Task: estimate the HSE06 result for cubic tin dioxide (Pa-3).
Answer: theoretical widest gap near the Fermi level 2.654 eV and theoretical gap between filled and empty levels 2.654 eV
When SnO2 (P42/mnm) is measured, the band gap is 3.5 eV (n-type electrode).

Q: What does HISS give for neutral interstitial hydrogen (H_i) in trigonal CaInGaF6 (P312) (27-atom cell) (remark: doubtful)?
A: The theoretical widest gap near the Fermi level is 2.299 eV.

Task: estimate the PBE0 result for substitutional phosphorus on the nitrogen site (P_N) (site 2 of 2) in orthorhombic magnesium cyanamide (MgCN2) (Pnma) (1 in 16).
Answer: theoretical widest gap near the Fermi level 4.669 eV and theoretical gap between filled and empty levels 4.669 eV

Task: estimate the r2SCAN result for tetragonal Cu2MnSiS4 (I-42m).
Answer: theoretical widest gap near the Fermi level 1.223 eV and theoretical gap between filled and empty levels 1.223 eV

Q: What does PBEsol give for a neutral Nb vacancy in ferroelectric LiNbO3 (R3c) (40-atom cell)?
A: The theoretical widest gap near the Fermi level is 2.086 eV and the theoretical gap between filled and empty levels is 0.000 eV.
Experiment gives LiNbO3 (R3c) an optical gap of 3.9 eV (single crystal, 298 K, approximate, absorption edge near 320 nm, undoped, unreduced).

Q: What does HSE06 give for Zn6STe5 (Pm)?
A: The theoretical widest gap near the Fermi level is 1.748 eV and the theoretical gap between filled and empty levels is 1.748 eV.

Task: estimate the WC result for a neutral Al-on-Ga antisite (site 3 of 6) in Ga3AlAs4 (P3m1) (48-atom cell).
Answer: theoretical widest gap near the Fermi level 0.632 eV and theoretical gap between filled and empty levels 0.632 eV
Measurements on Ga0.75Al0.25As (alloy, F-43m) find a band gap of 1.81 eV (film, 300 K, direct, reflectivity).

Q: What does GW (G₀W₀@r2SCAN) give for a neutral silver-on-antimony antisite defect (Ag_Sb) in monoclinic silver antimonate (AgSbO3) (C2/m) (30-atom cell)?
A: The theoretical widest gap near the Fermi level is 1.291 eV and the theoretical gap between filled and empty levels is 1.291 eV.
In the lab, undoped AgSbO3 (phase not stated) shows a band gap of 2.4 eV.

Task: estimate the DSH result for substitutional tantalum on the gallium site (Ta_Ga) in tetragonal digallium pentatelluride (Ga2Te5) (I4/m) (1 in 8) (remark: doubtful).
Answer: theoretical widest gap near the Fermi level 0.690 eV
Experiment gives Ga2Te5 (I4/m) a smallest direct gap of 1.36 eV (film, optical absorption corrected for scattering).

Q: What does HSE06 give for a neutral potassium vacancy (V_K) (site 2 of 2) in cubic K3CoN6O12 (Fm-3) (44-atom cell) (remark: doubtful: the run may have ended in a false, metastable or unconverged electronic or spin state)?
A: The theoretical widest gap near the Fermi level is 4.011 eV, the theoretical gap between filled and empty levels is 0.000 eV and the largest spin moment on one atom is 0.086 μB.

Q: What does HISS+SOC give for Bi substituting for P in zinc-blende GaP (F-43m) (3.7% Bi)?
A: The theoretical widest gap near the Fermi level is 2.167 eV and the theoretical gap between filled and empty levels is 2.167 eV.
When undoped GaP (zincblende, F-43m) is measured, the band gap is 2.25 eV (300 K).

Q: What does HSE06 give for La substituting for Ba in BaHSI (P63mc) (1 in 8)?
A: The theoretical widest gap near the Fermi level is 4.579 eV and the theoretical gap between filled and empty levels is 0.000 eV.

Task: estimate the PBEsol result for substitutional lead on the bismuth site (Pb_Bi) in rhombohedral RbK2BiI6 (R3) (1 in 4).
Answer: theoretical widest gap near the Fermi level 2.587 eV and theoretical gap between filled and empty levels 0.084 eV

Task: estimate the rVV10 result for cinnabar-type HgSe (P3221).
Answer: theoretical widest gap near the Fermi level 0.605 eV and theoretical gap between filled and empty levels 0.605 eV
As measured, HgSe (F-43m) has a band gap of 0.0 eV (zero-gap material).

Q: What does HSE06+D3(BJ) give for monoclinic arsenic pentasulfide (As2S5) (C2/c)?
A: The theoretical widest gap near the Fermi level is 2.204 eV and the theoretical gap between filled and empty levels is 2.204 eV.
As measured, As2S5 (amorphous) has an optical gap of 2.2 eV (optical absorption edge).

Task: estimate the PBEsol result for substitutional phosphorus on the selenium site (P_Se) (site 3 of 4) in rhombohedral Cd5HgSe6 (R3) (1 in 12).
Answer: theoretical widest gap near the Fermi level 0.221 eV and theoretical gap between filled and empty levels 0.000 eV

Q: What does AK13 give for monoclinic Li2ZnSnSe4 (Pc)?
A: The theoretical widest gap near the Fermi level is 2.657 eV and the theoretical gap between filled and empty levels is 2.657 eV.
Experiment gives it a band gap of 1.87 eV (monoclinic).

Q: What does HSE06 give for substitutional manganese on the cadmium site (Mn_Cd) in cadmium tin phosphide chalcopyrite (1 in 8)?
A: The theoretical widest gap near the Fermi level is 1.147 eV, the theoretical gap between filled and empty levels is 1.147 eV, the net spin moment of the cell is 5 μB and the largest spin moment on one atom is 4.387 μB.
When undoped CdSnP2 (I-42d) is measured, the band gap is 1.23 eV (77 K, direct, A transition, photoluminescence).

Task: estimate the HSE06 result for Sn2CN2O (Pccn).
Answer: theoretical widest gap near the Fermi level 2.127 eV and theoretical gap between filled and empty levels 2.127 eV

Task: estimate the DD-PBE0 result for substitutional bismuth on the selenium site (Bi_Se) in tetragonal Cs2SeF2Cl4 (I4/mmm) (1 in 4).
Answer: theoretical widest gap near the Fermi level 2.432 eV, theoretical gap between filled and empty levels 2.289 eV, net spin moment of the cell 1 μB and largest spin moment on one atom 0.168 μB

Task: estimate the HSE06 result for Na substituting for Si (site 2 of 3) in orthorhombic BaSi2 (Pnma) (1 in 16).
Answer: theoretical widest gap near the Fermi level 0.350 eV, theoretical gap between filled and empty levels 0.350 eV, net spin moment of the cell 1 μB and largest spin moment on one atom 0.160 μB
As measured, undoped BaSi2 (orthorhombic BaSi2 type, Pnma) has a band gap of 1.3 eV (300 K, indirect).

Task: estimate the HSE06 result for a neutral silicon vacancy (V_Si) (site 3 of 3) in a sheet of silicon arsenide (SiAs) (36-atom cell).
Answer: theoretical widest gap near the Fermi level 0.958 eV and theoretical gap between filled and empty levels 0.884 eV

Q: What does HSE06 give for substitutional indium on the cadmium site (In_Cd) (site 1 of 2) in rhombohedral Cd2HgSe3 (R3) (1 in 8)?
A: The theoretical widest gap near the Fermi level is 0.640 eV and the theoretical gap between filled and empty levels is 0.000 eV.

Q: What does HSE06+D3(BJ) give for substitutional iodine on the tellurium site (I_Te) in trigonal ordered W0.5Mo0.5Se1.5Te0.5 (P-3m1) (1 in 8) (remark: doubtful)?
A: The theoretical widest gap near the Fermi level is 0.214 eV.

Q: What does HSE06 give for Br substituting for Te (site 2 of 2) in Sn6S2SeTe3 (C2/m) (1 in 9)?
A: The theoretical widest gap near the Fermi level is 0.242 eV and the theoretical gap between filled and empty levels is 0.000 eV.

Q: What does r2SCANh give for substitutional scandium on the aluminum site (Sc_Al) in chalcopyrite silver aluminium sulfide (I-42d) (10% Sc)?
A: The theoretical widest gap near the Fermi level is 3.219 eV and the theoretical gap between filled and empty levels is 3.219 eV.
In the lab, undoped AgAlS2 (I-42d) shows a band gap of 3.13 eV (single crystal, room-temperature gap).

Task: estimate the AM05 result for a neutral zinc-on-magnesium antisite defect (Zn_Mg) (site 2 of 3) in trigonal ordered Mg0.375Hg0.125Zn0.5Te (P3m1) (48-atom cell).
Answer: theoretical widest gap near the Fermi level 0.867 eV and theoretical gap between filled and empty levels 0.867 eV

Q: What does r2SCAN give for substitutional germanium on the oxygen site (Ge_O) (4-fold site) in tetragonal tristrontium silicate (Sr3SiO5) (P4/ncc) (1 in 20)?
A: The theoretical widest gap near the Fermi level is 1.806 eV and the theoretical gap between filled and empty levels is 1.806 eV.

Q: What does GW (G₀W₀@r2SCAN) give for substitutional phosphorus on the oxygen site (P_O) (next to 3 Li and 3 Nb) in cubic lithium orthoniobate (Li3NbO4) (I-43m) (1 in 16)?
A: The theoretical widest gap near the Fermi level is 2.101 eV and the theoretical gap between filled and empty levels is 1.864 eV.

Q: What does PBEsol give for a neutral S vacancy (site 3 of 3) in Zn6S5Se (C222) (24-atom cell)?
A: The theoretical widest gap near the Fermi level is 1.739 eV and the theoretical gap between filled and empty levels is 1.739 eV.

Task: estimate the HSE06 result for monoclinic RbVP2S7 (C2).
Answer: theoretical widest gap near the Fermi level 2.338 eV, theoretical gap between filled and empty levels 2.338 eV and largest spin moment on one atom 1.842 μB

Task: estimate the LAK result for substitutional nitrogen on the oxygen site (N_O) (site 8 of 8) in monoclinic ordered Ta1.5Nb0.5O5 (Cm) (10% N).
Answer: theoretical widest gap near the Fermi level 1.730 eV and theoretical gap between filled and empty levels 1.730 eV